Compound & Symmetry & Case & Method & Atomic volume [Å3/atom] & experiment \\
\hline
IrPd$_{6}$Pt$_{9}$P$_{2}$ & C2/m & - & DFT-r2SCAN & 14.9 & - \\
BaPbGa$_{4}$O$_{8}$ & Imm2 & - & DFT-HSE06 & 14.9 & - \\
K2AlBiH2 & Imm2 & - & DFT-r2SCAN & 25.4 & - \\
Li$_{7}$Si$_{2}$ & R$\bar{3}$m & - & DFT-r2SCAN & 14.4 & - \\
Ti$_{3}$InH & R$\bar{3}$m & - & DFT-r2SCAN & 14.5 & - \\
HgInBSe$_{4}$ & I$\bar{4}$ & - & DFT-r2SCAN & 25.9 & - \\
LiNiP & P4/nmm & - & DFT-r2SCAN & 13.2 & - \\
double perovskite Cs2NaSbCl6 & Fm-3m & - & DFT-r2SCAN & 31.4 & - \\
beryllium carbonate (BeCO$_{3}$) & P1 & - & r2SCAN+rVV10 & 8.8 & - \\
β-hafnium oxide phosphate & - & - & DFT-r2SCAN & 13.1 & - \\
CsTaF6 & Iba2 & no spin & DFT-r2SCAN & 20.5 & - \\
ScCuAl & P$\bar{6}$2m & - & DFT-r2SCAN & 16.5 & - \\
ordered Ba$_{0.25}$Sr$_{0.5}$Ca$_{0.25}$ & P4/mmm & - & DFT-r2SCAN & 55.5 & - \\
BaMg2(PO4)2 & P21/c & - & DFT-r2SCAN & 15.0 & - \\
SnI2 & C2/m & - & r2SCAN+rVV10 & 38.4 & - \\
Heusler LiPd$_{2}$Ga & - & - & DFT-r2SCAN & 13.5 & - \\
Li$_{10}$PbSi$_{2}$O$_{10}$ & C2/m & - & DFT-r2SCAN & 9.8 & - \\
Si$_{2}$O$_{3}$I$_{2}$ & P321 & - & r2SCAN+rVV10 & 27.1 & - \\
LiZn$_{5}$ & Cmmm & - & DFT-r2SCAN & 14.1 & - \\
MgTa$_{2}$(BO$_{3}$)$_{4}$ & P$\bar{1}$ & - & DFT-r2SCAN & 10.4 & - \\
Ca6SiN2Se & Imm2 & - & DFT-HSE06 & 21.7 & - \\
CaY2Te3 & P-3m1 & - & r2SCAN+rVV10 & 29.8 & - \\
YThB4C2 & Pmm2 & - & DFT-PBEsol & 11.6 & - \\
Cu$_{5}$WPS$_{8}$ & P$\bar{4}$m2 & - & DFT-r2SCAN & 18.9 & - \\
RbSbO2 & C2/c & - & DFT-HSE06 & 21.8 & - \\
Ba$_{2}$ZnS$_{3}$ & Pnma & - & DFT-r2SCAN & 26.9 & volume = 26.74 Å³/atom (diffraction) \\
HgScCl$_{4}$ & P$\bar{1}$ & - & r2SCAN+rVV10 & 25.2 & - \\
ScZn$_{2}$Ga$_{3}$ & P4mm & - & DFT-r2SCAN & 16.2 & - \\
ScSbF6 & R-3 & - & DFT-r2SCAN & 16.9 & - \\
La$_{3}$Mg & Pm$\bar{3}$m & - & DFT-r2SCAN & 33.9 & - \\
orthorhombic perovskite rubidium niobate & - & - & DFT-r2SCAN & 13.8 & volume = 13.63 Å³/atom (300 K, diffraction) \\
ZnZrTe & P4/nmm & - & r2SCAN+rVV10 & 21.7 & - \\